Simulation summary

B3 ZnO(110), 8.0-Å-thick slab | r²SCAN | conduction band minimum below the vacuum level 4.46 eV [experimental value: ZnO (wurtzite, P63mc): electron affinity = 4.35 eV]
corundum-type In2O3(0001) in #167, 9.7-Å-thick slab | GGA-PBE | conduction band minimum below the vacuum level 5.04 eV [experimental value: In2O3 (Ia-3): electron affinity = 4.45 eV]
WMoSe4 in Pmmn, sheet, 2 layers | rev-vdW-DF2 | conduction band minimum below the vacuum level 4.10 eV
Al2NP in P3m1, (11-20) surface, 7.0 Å film | GGA-PBE | conduction band minimum below the vacuum level 3.79 eV
monoclinic SnPt2Se6 in #12, 2D form, 2 layers thick | r2SCAN+rVV10 | conduction band minimum below the vacuum level 4.80 eV
tetragonal HfO2(100) in #137, 8.8-Å-thick slab | LDA | conduction band minimum below the vacuum level 2.13 eV [experimental value: HfO2 (phase not stated): electron affinity = 2.5 eV]
2H-WS2, 2D form, thickness 1 layer | GGA-PBE | conduction band minimum below the vacuum level 3.80 eV [experimental value: WS2 (R3m): electron affinity = 3.62 eV (film, 1 layer, inverse photoemission with UPS)]
orthorhombic ordered Hf0.5Zr0.5O2(010) in #59, 3.6-Å-thick slab | HSE06@PBE | conduction band minimum below the vacuum level 1.87 eV
α-quartz GeO2(0001), 7.7-Å-thick slab | HSE06@PBE | conduction band minimum below the vacuum level 5.32 eV
Ga2O3, thin film exposing the (100) face, thickness ≈ 12 Å, Al substituted for the outermost Ga | LDA | conduction band minimum below the vacuum level 4.54 eV
rhombohedral MnSnCl6 in #146, 2D form, 2 layers thick | GGA-PBE (remark: doubtful: the reference from which the result counts may be unsound) | conduction band minimum below the vacuum level 5.02 eV
monoclinic InGaO3(001) in #12, 11.8-Å-thick slab | GGA-PBEsol | conduction band minimum below the vacuum level 5.96 eV
trigonal Zn3STe2(11-20) in #156, 6.2-Å-thick slab | GGA-PBEsol | conduction band minimum below the vacuum level 3.74 eV
HfSiO4 in F-43m, (110) surface, 8.7 Å film | PBE0@PBE | conduction band minimum below the vacuum level 4.27 eV
trigonal MgCdZn2O4(11-20) in #156, 6.7-Å-thick slab | PBEsol+D3(BJ) | conduction band minimum below the vacuum level 4.34 eV
hexagonal GaTe, 2D form, 3 layers thick | rev-vdW-DF2 | conduction band minimum below the vacuum level 4.43 eV